{"formula": "tetragonal LaZnAlGaGe", "sg": "#99", "case": "1 + 1 superlattice", "xc": "r²SCAN", "density of states N(E) averaged over approximately E_F ± 0.4 eV [states/eV per atom]": 0.417}
{"formula": "trigonal SnPbMg2Se2Te2", "sg": "#156", "case": "2 + 2 superlattice", "xc": "HSE", "calculated bandgap [eV]": 1.40}
{"formula": "AgInTe2", "sg": "Pmn21", "xc": "r²SCAN", "enthalpy of formation [eV/atom]": -0.32, "experiment": "AgInTe2 (I-42d): formation enthalpy = -123 kJ/mol"}
{"formula": "orthorhombic TlAlPAs", "sg": "#25", "xc": "r²SCAN", "enthalpy of formation [eV/atom]": -0.24}
{"formula": "rhombohedral PbCdSTe", "sg": "#160", "xc": "AM05", "orientationally averaged effective hole mass (harmonic average) [mₑ]": 0.514}
{"formula": "HfScRu", "sg": "Pmma", "case": "2 + 2 superlattice", "xc": "PET-OMAD-S (machine-learned potential)", "enthalpy of formation [eV/atom]": -0.44}
{"formula": "orthorhombic ZrSn", "sg": "#63", "xc": "SG4", "atomic volume [Å3/atom]": 22.4}
{"formula": "monoclinic Sc6BC", "sg": "#10", "case": "1 + 1 superlattice", "xc": "MGGAC", "remark": "doubtful: the average over energy may be far from the value at the Fermi level itself, and can even change the other way", "density of states N(E) averaged over approximately E_F ± 0.4 eV [states/eV per atom]": 0.895}
{"formula": "rhombohedral ZrSeHBr", "sg": "#160", "xc": "rev-vdW-DF2", "enthalpy of formation [eV/atom]": -1.28}
{"formula": "tetragonal ordered Mg0.5Zn0.5SnSb2", "sg": "#82", "case": "3 + 3 superlattice", "xc": "HSE", "enthalpy of formation [eV/atom]": -0.16}
{"formula": "orthorhombic SrIrRhB2", "sg": "#22", "case": "1 + 1 superlattice", "xc": "OFR2", "density of states N(E) averaged over approximately E_F ± 0.4 eV [states/eV per atom]": 0.214}
{"formula": "trigonal ordered Hf0.5Ti0.5S2", "sg": "#164", "case": "4 + 4 superlattice", "xc": "rVV10", "atomic volume [Å3/atom]": 21.2}
{"formula": "tetragonal VSnO4", "sg": "#113", "case": "2 + 2 superlattice", "xc": "LAK", "total magnetic moment per atom [Bohr magnetons per atom]": 0.17}
{"formula": "tetragonal LaIrAs", "sg": "#109", "xc": "r²SCAN", "enthalpy of formation [eV/atom]": -1.20}
{"formula": "trigonal Ru3Co2Cu", "sg": "#156", "xc": "HSE", "density of states N(E) averaged over approximately E_F ± 0.4 eV [states/eV per atom]": 0.449, "spin polarisation of the electronic states near the Fermi level [%]": -2.65, "largest single-site spin moment (m_max) [Bohr magnetons]": 2.198}
{"formula": "tetragonal LaNiCuSi2", "sg": "#129", "xc": "r²SCAN", "cell parameter a [Å]": 4.115, "lattice parameter c [Å]": 9.743, "theoretical density [g/cm3]": 6.388, "⟨d_NN⟩ [Å]": 2.536, "mean bond length at the Ni site for 5-fold coordination [Å]": 2.361}
{"formula": "AlB2-type VB2", "sg": "#191", "xc": "LDA", "remark": "doubtful: it includes the strain energy of another functional's geometry", "enthalpy of formation [eV/atom]": -0.79, "experiment": "formation enthalpy = -203.7 kJ/mol (298 K, phase equilibria)"}
{"formula": "orthorhombic AlGaTe3", "sg": "#44", "case": "1 + 1 superlattice", "xc": "WC", "enthalpy of formation [eV/atom]": -0.30}
{"formula": "hexagonal MnCdSe2", "sg": "#187", "case": "4 + 4 superlattice", "xc": "PBEsol+DMFT", "remark": "not the ground state", "largest long-lived d-shell local moment in the paramagnetic state [Bohr magnetons]": 4.715, "largest instantaneous d-shell magnetic moment [Bohr magnetons]": 4.746}
{"formula": "NiO2", "case": "sheet, two layers, parallel, O over a deeper O", "xc": "r2SCAN+D3(BJ)", "IP [eV]": 8.54}
{"formula": "tetragonal ordered Ta0.5Nb0.5Mo4", "sg": "#85", "case": "2 + 2 superlattice", "xc": "SG4", "atomic volume [Å3/atom]": 15.8}
{"formula": "orthorhombic Cu2GeSTe2", "sg": "#44", "xc": "GGA-PBEsol", "atomic volume [Å3/atom]": 23.2}
{"formula": "ZrHfCrSe", "sg": "Amm2", "case": "1 + 1 superlattice", "xc": "HSE", "remark": "doubtful: a missing or small moment may come from starting with too little spin, or none", "enthalpy of formation [eV/atom]": -0.15}
{"formula": "C15 NbCo2", "sg": "Fd-3m", "xc": "PBEsol+DMFT", "largest long-lived d-shell local moment in the paramagnetic state [Bohr magnetons]": 0.253, "largest instantaneous d-shell magnetic moment [Bohr magnetons]": 1.754, "ratio of the quasiparticle effective mass to the band mass": 1.402}